First-principles data

| compound | space group | experimental value | method | remark | volume [Å³ per atom] |
|---|---|---|---|---|---|
| Cl3Ga4N3 | Cm | - | MACE-MPA-0+D3(BJ) (machine-learned potential) | - | 19.5 |
| K4ZnP2 | R-3m | volume = 34.53 Å³/atom (diffraction) | GGA-PBEsol | - | 33.2 |
| Cu3Au-type Ni3Pt | - | - | GGA-PBE | - | 12.2 |
| aluminum indium gallium phosphide (AlInGa2P4) | I-42m | - | CHGNet 0.3.0 (machine-learned potential) | - | 21.9 |
| MgAl4 intermetallic | R-3m | - | PET-MAD-S 1.6 (machine-learned potential) | - | 17.0 |
| magnesium scandium germanide (MgScGe2) | Amm2 | - | PET-OMat-S (machine-learned potential) | - | 19.5 |
| cesium strontium bismuth antimonide (Cs5Sr2BiSb2) | I4mm | - | GGA-PBE | - | 50.8 |
| TiSiO4 | Cmmm | - | PET-OMat-S (machine-learned potential) | - | 9.4 |
| NaAu3 intermetallic | Fm-3m | - | GGA-PBE | - | 18.8 |
| MgCuAg intermetallic | Imma | - | WC | - | 16.4 |
| GeN4SiSn | P21/m | - | GGA-PBEsol | - | 13.0 |
| HgSeTeZn | R3m | - | GGA-PBE | - | 29.9 |
| Hf3SnO8 | Fmm2 | - | r²SCAN | doubtful: the cell's symmetry or starting geometry may have kept it from a lower structure | 11.1 |
| xenotime O4PY | I41/amd | volume = 11.94 Å³/atom (diffraction) | SevenNet-0 (machine-learned potential) | - | 12.3 |
| strontium copper oxide (Sr2Cu3O5) | Immm | - | RPBE | - | 13.3 |
| InGa2AsP2 | P4mm | - | PET-OMAD-S (machine-learned potential) | - | 19.1 |
| Cd3Se3TeZn | R3m | - | PET-OMAD-S (machine-learned potential) | - | 28.0 |
| potassium sodium niobium oxide (KNaNb2O6) | R3 | - | RPBE | - | 13.5 |
| Mg3ZnO4 | Pm-3m | - | GGA-PBEsol | - | 9.4 |
| CuAu-ordered AlGaAs2 | P-4m2 | - | GGA-PBE | - | 23.6 |
| lithium gallium selenide (LiGaSe2) | P-4m2 | LiGaSe2 (Pna21): volume = 22.98 Å³/atom (diffraction) | PET-OMat-S (machine-learned potential) | - | 23.7 |
| AgPb | Pm-3m | - | SevenNet-l3i5 (machine-learned potential) | - | 25.0 |
| MoSSe | P63mc | - | PBE+D3(BJ) | - | 18.4 |
| marcasite-type FeSe2 | Pnnm | volume = 16.48 Å³/atom (50 K, diffraction) | GGA-PBEsol | - | 15.9 |
| magnesium cadmium zinc oxide (MgCdZn2O4) | I4/mmm | - | GGA-PBEsol | - | 10.6 |
| C3Ge3Si8Sn2 | P3m1 | - | MACE-MPA-0 (machine-learned potential) | doubtful: it relaxed to a cell whose proportions differ from the given one's by over 8% | 18.2 |
| fcc Ni | - | volume = 10.94 Å³/atom (293 K, diffraction) | GGA-PBEsol | - | 10.4 |
| O7P2Si | P21/c | O7P2Si (P63): volume = 11.48 Å³/atom (diffraction) | MACE-MPA-0 (machine-learned potential) | - | 9.8 |
| CrRuCuIn | P4mm | - | PET-OMat-S (machine-learned potential) | not the ground state | 15.4 |
| Mn3Co2Ni7 intermetallic | P2/m | - | MACE-MPA-0 (machine-learned potential) | - | 11.4 |
| SiGe2N4 | Fd-3m | - | MACE-MPA-0 (machine-learned potential) | - | 9.6 |
| silver aluminum indium telluride (Ag4AlIn3Te8) | C2 | - | PET-OMat-S (machine-learned potential) | - | 34.1 |